DFT results

With PBE+D3(BJ), we obtain for Ga2S2Se [P-3m1] a volume of 22.5 Å³ per atom. With SevenNet-l3i5 (machine-learned potential), we obtain for MgZnTe2 [Cmmm] a volume of 33.7 Å³ per atom. As measured, unstrained K3CO3F (R-3c) has a volume of 16.27 Å³/atom (diffraction). With DFT-PBE, we obtain for K3CO3F [R-3c] (biaxial ε_∥ = -1%, (10-10) plane) a volume of 16.8 Å³ per atom. Calculations on La2Ni8GaCu [P-6m2] with DFT (LDA) yield a volume of 13.7 Å³ per atom. With DFT-PBE, we obtain for HfTiO4 [Pc] (biaxial ε_∥ = -0.5%, (001) plane) a volume of 11.0 Å³ per atom. Calculations on Mn2Rh2SbIn3 [Pm] with DFT-PBE yield a volume of 18.3 Å³ per atom. Calculations on LiBeBi [P4/nmm] with PET-OMat-S (machine-learned potential) yield a volume of 19.0 Å³ per atom. With rev-vdW-DF2, we obtain for CsBiF4 [R-3m] (at p = 1.5 GPa) a volume of 19.7 Å³ per atom. Calculations on Hf4CN2 [I-4m2] (-1.5% axial strain in the [110] direction) with DFT-r2SCAN yield a volume of 13.5 Å³ per atom. Calculations on Sc2AlGaO6 [Cm] with SevenNet-0 (machine-learned potential) yield a volume of 11.9 Å³ per atom. With DFT-PBE, we obtain for Bi4PO4Cl [C2/m] (biaxial ε_∥ = -2%, (001) plane) a volume of 19.0 Å³ per atom. With PET-OMat-S (machine-learned potential), we obtain for half-Heusler HfNiSi (biaxial ε_∥ = -0.75%, (001) plane) a volume of 15.8 Å³ per atom. Calculations on CaMgS2 [Fd-3m] with PET-MAD-S 1.6 (machine-learned potential) yield a volume of 20.3 Å³ per atom. Calculations on TaNbRu2 [I4/mmm] with DFT-PBE yield a volume of 16.0 Å³ per atom. With LAK, we obtain for HfNiGe [F-43m] a volume of 16.9 Å³ per atom. Calculations on SnPbSeTe [R3m] with DFT (LDA) yield a volume of 28.7 Å³ per atom.